Simulation summary

crystal & symmetry & case & method & remark & result & observed \\
\hline
tetragonal B$_{2}$NP & P-4m2 & +3% biaxial strain in the (110) plane & LDA & - & calculated E$_{g}$^dir 1.154 eV & - \\
Hf2N2O & I4/mmm & - & PBEsol+U & - & calculated E$_{g}$^dir 2.154 eV & - \\
tetragonal PtTeO$_{4}$ & I-4 & - & HSE06 & - & calculated E$_{g}$^dir 1.860 eV & - \\
trigonal Al$_{4}$P$_{3}$Sb & P3m1 & - & HSE06 & - & calculated E$_{g}$^dir 1.075 eV & - \\
InGa5ScSb7 & R3m & - & HSE12s & - & calculated E$_{g}$^dir 0.723 eV; direction-averaged hole mass m$_{h}$ (harmonic mean) 0.196 m_e & - \\
stannite CZGeSe & I-42m & -3.6% uniaxial strain along [100], other dimensions held & HSE06 & - & calculated E$_{g}$^dir 0.943 eV; strain energy 8.237 meV atom⁻¹; uniaxial stress (tension positive) -3.367 GPa & unstrained Cu2ZnGeSe4 (I-4): band gap = 1.38 eV (powder, diffuse reflectance) \\
Cs3Rb2CuSb2 & R-3m & +4.5% shear strain between [0001] and [11-20] & HSE06 & - & calculated E$_{g}$^dir 1.879 eV & - \\
orthorhombic Ca$_{3}$SnF$_{2}$ & Cmcm & +0.8% biaxial strain in the (001) plane & PBE0+SOC & - & calculated E$_{g}$^dir 2.066 eV & - \\
chalcopyrite CuBS$_{2}$ & - & - & HSE03 & - & calculated E$_{g}$^dir 2.561 eV & optical gap = 3.61 eV (at an unstated temperature, by diffuse reflectance, on a powder) \\
Hg2Cd2SeTe3 & Fmm2 & - & TASK & - & calculated E$_{g}$^dir 0.766 eV & - \\
tetragonal MgCdS$_{2}$ & P-4m2 & -3.6% biaxial strain in the (001) plane, other dimensions held & HSE06 & - & calculated E$_{g}$^dir 3.248 eV & - \\
rhombohedral Sn$_{2}$GeSi & R3m & -3% biaxial strain in the (0001) plane & GW (G₀W₀@r²SCAN) & doubtful & calculated E$_{g}$^dir 0.760 eV & - \\
Zn8SeTe7 & P3m1 & -1% biaxial strain in the (10-10) plane & TASK & - & calculated E$_{g}$^dir 1.913 eV & - \\
rhombohedral SrNiF$_{6}$ & R-3m & - & HSE06 & - & calculated E$_{g}$^dir 4.104 eV & - \\
rhombohedral lithium indium disulfide (LiInS$_{2}$) & R3m & - & r2SCAN & - & calculated E$_{g}$^dir 1.124 eV & LiInS2 (orthorhombic wurtzite-type (beta-NaFeO2 type), Pna21): band gap = 3.57 eV (single crystal, 300 K, optical absorption edge) \\
trigonal LiSnSb & P3m1 & - & HLE17 & doubtful: the gap is so narrow that the bands may be crossed or inverted & calculated E$_{g}$^dir 0.719 eV & - \\